DFT results

Ca3UO6 (R-3) | DFT-r2SCAN | ΔEf: -3.42 eV/atom [experimental value: Ca3UO6 (phase not stated): formation enthalpy -3305.4 kJ/mol (298.15 K, solution calorimetry)]
CsAu (P63/mmc) | r²SCAN+rVV10 | magnetic moment per atom: 0.00 Bohr magnetons per atom
Li₇Au₂N₃ (R3̄m, No. 166) | DFT-r2SCAN | ρ: 5.82 g/cm³ | signed distance to the hull of all other phases (positive above): 80 meV/atom | atomisation energy per atom: 3.06 eV/atom
iodide sodalite (Na₄Al₃Si₃O₁₂I) | DFT-r2SCAN | magnetic moment per atom: 0.00 Bohr magnetons per atom
Li2SrNi2P2 (R-3m) | DFT-r2SCAN | ΔEf: -0.79 eV/atom
ordered K₀.₅Na₀.₅BH₄ (R3̄m, No. 166) | r²SCAN+rVV10 | ΔEf: -0.41 eV/atom
CaCd2As2 (P-3m1) | DFT-HSE06 | V/N: 24.4 A^3/atom [experimental value: volume 23.99 Å³/atom (diffraction)]
Sn₃S₄ (R3̄m, No. 166) | DFT-HSE06 | calculated band gap Eg: 0.46 eV
Pb₃(CN₂)S₂ (Cmc2₁, No. 36) | r²SCAN+rVV10 (remark: without LO-TO splitting) | highest phonon wavenumber at q = 0 (without LO–TO splitting): 2015 1/cm
YCoAlSi (Cmcm, No. 63), wavelength: 633, thickness: 10 | DFT-PBEsol | C* (CIE L*C*h): 6 | total solar absorptance of a smooth, flat surface: 43 % | visible light transmittance of a 10 nm thick film: 37 % | bandwidth of hyperbolic dispersion: 0.00 eV
cubic Laves phase LaAl₂ (Fd3̄m, No. 227) | DFT-r2SCAN | bulk resistivity at room temperature: 49.8 uOhm cm
Er₂PdSn₆ (Cmmm, No. 65) | DFT-r2SCAN (remark: 4f levels left out) | calculated band gap Eg: 0.00 eV